At the HSE06 level, silver tungstate (space group No. 8) shows a calculated smallest direct band-gap energy Eg,dir of 2.26 eV and a density ρ of 7.59 g/cm³. Experimentally, Ag2WO4 (Fd-3m) has a band gap of 3.21 eV (powder, diffuse reflectance). Experimentally, Ag2WO4 (high-temperature, Pnn2) has a density of 7.88 g/cm³.